Calculated properties

Formula & Space group & Case & Functional & Result & experimental value \\
\hline
tetragonal MgNi$_{8}$ intermetallic & I4/mmm & - & MACE-MPA-0 (machine-learned potential) & bulk modulus K 160 GPa & - \\
alpha-CF4 & C2/c & at 1.5 GPa & PET-OMAD-S+D3(BJ) (machine-learned potential) & V/N 11.7 Å³ per atom & CF4 (C2/c) at ambient pressure: volume = 13.28 Å³/atom (diffraction) \\
orthorhombic BaPd$_{2}$Zn intermetallic & Pmmn & - & HSE06 hybrid DFT & enthalpy of formation -0.70 eV atom⁻¹ & - \\
monoclinic Sr$_{2}$Pd$_{2}$Ag intermetallic & C2/c & - & DFT-LDA & enthalpy of formation -0.57 eV atom⁻¹ & - \\
TiSe2 & R3m & - & r2SCAN+D3(BJ) & D(E) averaged from about 0.2 eV below to about 0.2 eV above E$_{F}$ 0.505 states/eV per atom; mean Fermi speed 1.378 10⁵ m/s & - \\
orthorhombic Cs$_{3}$H$_{2}$F & Immm & - & r2SCAN meta-GGA & median optical transition energy 9.968 eV; relative total energy (Cmcm phase taken as zero) -0.96 meV per atom & - \\
PoSe2 & R-3m & - & r2SCAN+rVV10 & hole eff. mass (directional harmonic avg.) 0.471 m_e; Voigt–Reuss–Hill shear modulus 16.10 GPa; Hill Young's modulus E$_{H}$ 40.78 GPa; second-order elastic constant C$_{11}$ 77.99 GPa; second-order elastic constant C$_{12}$ 23.05 GPa & - \\
triclinic ZnCdMnNbO$_{6}$ & P1 & treated as non-magnetic & HISS & V/N 10.6 Å³ per atom & - \\